crystal, space group, system, theory, remark, result, measured
NiAg6Zn, P4/mmm, -, LDA, doubtful: it includes the strain energy of another functional's geometry, formation energy from the elements 0.10 eV per atom, -
LiCa3SbO6, No. 167, "zinc on the calcium site (Zn_Ca), 1 in 12", r2SCAN+D3(BJ)-ATM, -, energy of substitution 4.42 eV, -
Pb2CdSTe2(10-10) slab, No. 164, 11.3 Å film, HISS+SOC, -, electron affinity χ 4.31 eV, -
V5Ga3, No. 119, "neutral hydrogen interstitial defect (H_i), 32-atom cell, V-rich", PBEsol, doubtful: the cell's symmetry or starting geometry may have kept it from a lower structure, E_form 0.23 eV, -
Y8ZnAs3Te4, No. 166, "silicon on the arsenic site (Si_As), 1 in 6", PBEsol, -, energy of substitution 1.59 eV, -
Nb2MoCo, Fm-3m, "(110) surface, 8.8 Å film", r2SCAN, doubtful, surface formation energy 2.56 J/m2, -
Y2Ni4ZnAs3, No. 21, -, HSE06, -, N(E) within ~0.4 eV of EF 0.349 states/eV per atom, -
NbW3Se4Te4, No. 156, "neutral tungsten antisite on the selenium site (W_Se) (site 2 of 4), 36-atom cell", BEEF-vdW, -, N(E) within ~0.4 eV of EF 0.362 states/eV per atom, -
Sr3SiO, No. 62, -, PBEsol, -, theoretical largest gap near EF 0.260 eV; theoretical occupied-unoccupied gap 0.260 eV, "band gap = 0.84 eV (powder, diffuse reflectance)"
scheelite-type barium tungstate, -, "rhenium on the tungsten site (Re_W), 1 in 4", DD-RSH-CAM, doubtful, theoretical largest gap near EF 3.859 eV, -
TiMnFeAl, F-43m, "Cd substituting for Al, 1 in 8", r2SCAN, doubtful, N(E) within ~0.4 eV of EF 0.593 states/eV per atom; spin polarization near the Fermi level -14.75 %; net magnetic moment of the simulation cell (spin only) 33.15 μB; max. atomic spin moment ms 3.407 μB, -
Ag3CuO2, No. 166, "zinc on the copper site (Zn_Cu), 1 in 4", r2SCAN, -, lattice parameter along the a axis 6.980 Å; lattice parameter c 7.216 Å; average nearest-neighbor distance at the 2-coordinate dopant site 1.818 Å; relative change in volume per atom 2.008 %, -
Mg2InBi(1 0 0) slab, No. 59, 10.5 Å film, PBEsol, -, surface formation energy 0.40 J/m2, -
CaF2-type nickel disilicide, -, "rhodium on the nickel site (Rh_Ni), 1 in 8", r2SCAN+rVV10, -, energy of substitution -0.54 eV, -
Sc2H2ClBr3, No. 156, "tellurium on the bromine site (Te_Br) (site 3 of 3), 1 in 12", DSH, -, theoretical largest gap near EF 2.416 eV; theoretical occupied-unoccupied gap 0.000 eV; net magnetic moment of the simulation cell (spin only) 1 μB; max. atomic spin moment ms 0.581 μB, -
MgY2Ga2, No. 127, "neutral vacancy on the magnesium sublattice (V_Mg), 30-atom cell, from the pure elements", PBEsol, -, E_form 2.11 eV, -
MgCd2Se2Te(11-20) slab, No. 156, 4.4 Å film, HSE06, -, average nearest-neighbor distance ⟨dNN⟩ 2.573 Å; distance between the top and bottom atomic planes of the slab 3.088 Å; minimum nearest-neighbour distance 2.492 Å, -
MgZn3S2Te2, No. 156, "neutral vacancy on the tellurium sublattice (V_Te) (site 1 of 4), 48-atom cell, from the pure elements", PET-OMat-S (machine-learned potential), -, E_form 2.82 eV, -
ScTaRuIr, No. 216, "molybdenum on the tantalum site (Mo_Ta), 1 in 8", PBEsol, -, energy of substitution 1.35 eV, -
21R-silicon carbide, -, "manganese on the silicon site (Mn_Si) (site 1 of 7), 3.57% Mn", r2SCAN, -, net magnetic moment of the simulation cell (spin only) 3 μB; max. atomic spin moment ms 2.827 μB, -
Ca4MgAg5, No. 123, -, LDA, -, N(E) within ~0.4 eV of EF 0.559 states/eV per atom, -
Mo3S3I, R-3, "neutral Mo vacancy, 28-atom cell, from the pure elements", MACE-MPA-0 (machine-learned potential), -, E_form 1.76 eV, -
Rb2LiTiCl6, No. 164, "neutral vacancy on the rubidium sublattice (V_Rb), 30-atom cell", r2SCAN+D3(BJ), -, net magnetic moment of the simulation cell (spin only) 2 μB; max. atomic spin moment ms 0.594 μB, -
Sn4As3Se, No. 65, -, LDA, -, N(E) within ~0.4 eV of EF 0.450 states/eV per atom, -